Calculated properties

* rhombohedral ordered Mg₀.₅Zn₀.₅TiO₃ in R3, compare: mixture: DFT (PBEsol) band gap calculated with the PBEsol functional 3.27 eV
* BeSiO3 in C2/c: DFT (r2SCAN) formation energy per atom -2.9 eV per atom
* monoclinic CsSbI₆ in C2/c: hybrid DFT (HSE06) calculated band gap 0.9 eV
* ScNb3O6 in P63/mcm: DFT (r2SCAN) net magnetic moment μ 0.0 μB/atom
* orthorhombic ScNbNi₂Si₂ in Pmn2₁: hybrid DFT (HSE06) calculated band gap 0.0 eV
* BaCa2P2 in P-3m1: derived from diffusion Monte Carlo on cohesion (with LDA's fixed nodes, against r²SCAN) DMC lowering of the cohesive energy 0.11 eV per atom
* NaGeCl3 in R-3, gap: G0W0, wavelength: 589, thickness: 500: r²SCAN+rVV10 with independent particles and G0W0's gap, at 589 nm refractive index n at 589 nm (below the direct band gap) 1.79, birefringence at 589 nm (if below the direct band gap) 0.039
* monoclinic KNiO₂ in P2/m: r²SCAN+rVV10 calculated band gap 0.5 eV
* cubic Ba₂OsH₆ in Fm3̄m: hybrid DFT (HSE06) calculated band gap 3.1 eV
* orthorhombic Li₂MnSe₂ in Pmn2₁: r²SCAN+rVV10 crystal density 3.62 g cm⁻³, signed distance to the hull of all other phases (positive above) 31 meV atom⁻¹, cohesion energy 3.62 eV per atom
* orthorhombic Sr₂Co₂O₅ in Amm2: hybrid DFT (HSE06) max. atomic moment 2.90 μB, net magnetization 0.10 T, energy by which FM order is favored over the best competing order -52 meV per magnetic atom; vs lab value: SrCoO2.5 (Ima2): ordered moment 3.12 μB (for Co, give or take 0.13, the larger of two, on the octahedral site, at 10 K, by neutron diffraction, on a powder)
* hexagonal MgAuGa in P6₃/mmc: DFT (PBE) calculated band gap 0.0 eV
* trirutile LiMgFeF₆ in P4₂nm: r²SCAN+U max. atomic moment 4.11 μB, net magnetization 0.00 T, energy by which FM order is favored over the best competing order -1 meV per magnetic atom
* Hf(SeO3)2 in Pnnm: DFT (r2SCAN) volume 18 Å³ per atom
* tetragonal TlAlSi₂O₆ in I4/mcm: r²SCAN+rVV10 formation energy per atom -2.4 eV per atom
* rhombohedral KMn₂Zn₂As₃ in R3̄m: DFT (r2SCAN) net magnetic moment μ 0.0 μB/atom
* rhombohedral Ca₂Ir₃Si in R3̄m: DFT (r2SCAN) formation energy per atom -0.7 eV per atom
* cubic potassium hexafluoroarsenate in Fm3̄m: DFT (r2SCAN) net magnetic moment μ 0.0 μB/atom
* cubic Cs₂ScInBr₆ in Fm3̄m: DFT (r2SCAN) net magnetic moment μ 0.0 μB/atom
* NaCuZrS3 in Cmcm: hybrid DFT (HSE06) calculated band gap 1.5 eV; vs lab value: band gap 1.4 eV (powder, diffuse reflectance)
* CuCr2O4 in Fd-3m: DFT (PBE) formation energy per atom -1.6 eV per atom; vs lab value: CuCr2O4 (tetragonal, I41/amd): formation enthalpy -1293.3 kJ/mol, or -1.9149 eV/atom (298 K)
* orthorhombic iron(III) bromide in Pnnm: r²SCAN+U+rVV10 calculated band gap 1.3 eV
* tetragonal BaHg₂P₂ in I4₁/amd: DFT (r2SCAN) shear modulus of elasticity 13 GPa, modulus of elasticity 35 GPa
* monoclinic Li₃ScO₃ in Cm: DFT (r2SCAN) calculated band gap 4.9 eV